| Formula | Space group | Case | Method | Mean atomic volume [Å³/atom] | observed |
|---|---|---|---|---|---|
| F4MgSr | Cmc21 | +1% biaxial strain in the (001) plane | DFT (PBE) | 14.0 | unstrained F4MgSr (P21): volume = 13.31 Å³/atom (298 K, diffraction) |
| AlO3Sc | R-3c | at 20 GPa | PET-OMat-S (machine-learned potential) | 8.9 | AlO3Sc (Pnma) at ambient pressure: volume = 9.30 Å³/atom (283 K, diffraction) |
| Ge2NbSi2Ta | Cm | - | DFT (PBE) | 15.8 | - |
| TaAl | P4/mmm | +1% uniaxial strain along [001] | DFT (PBE) | 16.8 | - |